DFT results

In experiments on BeF2 (phase not stated), the formation enthalpy is -1027 kJ/mol, or -3.548 eV/atom (298 K). PBE gives beryllium fluoride (No. 152) a formation enthalpy of -3.3 eV/atom.
PBE gives Mn2NaO4 (No. 12) a highest magnetic moment on any atom of 3.13 μB, a magnetization of 0.45 T, an absolute spin polarisation at the Fermi level of 100 % and an energy change from FM to the most stable non-FM ordering of -62 meV per magnetic atom.
HSE06 predicts that RbCsSe (No. 62) has a calculated lowest direct bandgap of 2.95 eV.
r2SCAN gives AlNiSc2 (No. 225) a highest magnetic moment on any atom of 0.59 μB, a magnetization of 0.00 T, an absolute spin polarisation at the Fermi level of 0.0 % and an energy change from FM to the most stable non-FM ordering of -16 meV per magnetic atom.
r2SCAN predicts that BeCdTe2 (No. 33) has a G of 24 GPa and an E-modulus of 62 GPa.
r2SCAN gives AgMgSc (No. 129) (NSP calculation) a G of 32 GPa and an E-modulus of 83 GPa.
r2SCAN+U predicts that ordered EuSb0.5As0.5 (No. 166) has a ΔE(2+ → 3+) of -0.10 eV per ion and a volume reduction of the trivalent state relative to the divalent state of 11.6 %.
r2SCAN gives CrYLi3N3 (No. 148) a total magnetic moment per atom of 0.0 Bohr magnetons per atom.
r2SCAN linear response, mean field predicts that TiPdF6 (No. 148) (transition: Néel) has a molecular-field Néel point from a linear-response calculation of 32 K.
r2SCAN predicts that BaCuGe2O6 (P-4) has a cell volume per atom of 16 Å³/atom.
PBE predicts that Zn2IrLu (No. 225) has a cell volume per atom of 16 Å³/atom.
r2SCAN+D4 gives LiGeI3 (R3m) a cell volume per atom of 34 Å³/atom.
r2SCAN+rVV10 predicts that CrMg2CuSe4 (No. 65) has a calculated energy band gap of 0.3 eV.
rev-vdW-DF2 predicts that Tl2LaBr5 (Pnma) has a total magnetic moment per atom of 0.0 Bohr magnetons per atom.
r2SCAN predicts that Mn4NaAs3 (No. 123) has a highest magnetic moment on any atom of 3.93 μB, a magnetization of 0.00 T and an energy change from FM to the most stable non-FM ordering of -372 meV per magnetic atom.
r2SCAN gives ReTiGe (No. 189) a formation enthalpy of -0.5 eV/atom.
As measured, ThBa2S6 (P42/nmc) has a band gap of 2.46 eV (optical measurement). HSE06 gives ThBa2S6 (No. 137) a calculated energy band gap of 2.3 eV.
r2SCAN gives CoV3Zr2 (No. 166) a total magnetic moment per atom of 0.0 Bohr magnetons per atom.
r2SCAN gives lutetium bismuthide (No. 221) a total magnetic moment per atom of 0.0 Bohr magnetons per atom.
r2SCAN gives MoSI (No. 216) a formation enthalpy of -0.7 eV/atom.
r2SCAN+D4 predicts that NbSiSe2Br6 (No. 1) has a calculated energy band gap of 1.4 eV.
r2SCAN+U gives FeRbSiO4 (No. 8) a total magnetic moment per atom of 0.0 Bohr magnetons per atom.
Experiment gives Rh2CaB2 (Fddd) a volume of 14.29 Å³/atom (diffraction). r2SCAN predicts that Rh2CaB2 (No. 70) has a cell volume per atom of 14 Å³/atom.
r2SCAN predicts that Nb8Ti5Sc3 (No. 221) has a highest magnetic moment on any atom of 0.81 μB, a magnetization of 0.12 T, an absolute spin polarisation at the Fermi level of 8 % and an energy change from FM to the most stable non-FM ordering of 8 meV per magnetic atom.
r2SCAN gives Rh3LiB (No. 221) a density of 8.21 g cm⁻³, a formation energy ΔEcp relative to the most competing phases of 233 meV atom⁻¹ and a total DOS at the Fermi energy of 0.88 per eV per atom.
In the lab, BaO (NaCl type, Fm-3m) shows a smallest direct gap of 3.98 eV (single crystal, 2 K, direct gap at X point). r2SCAN predicts that barium oxide (No. 216) has a calculated lowest direct bandgap of 3.86 eV.
r2SCAN+rVV10 predicts that PbTlRbS2 (No. 11) has a formation enthalpy of -0.8 eV/atom.
r2SCANh gives lithium aluminum disulfide (No. 115) a cell volume per atom of 19 Å³/atom.
r2SCAN+rVV10 predicts that Y2CF2 (No. 166) has a cell volume per atom of 16 Å³/atom.
r2SCAN predicts that TiCuKS3 (No. 63) has a cell volume per atom of 20 Å³/atom.
r2SCAN+rVV10 gives Ni2KO4 (No. 166) a calculated energy band gap of 0.0 eV.
r2SCAN+U gives Cs3NiO6 (No. 2) a cell volume per atom of 23 Å³/atom.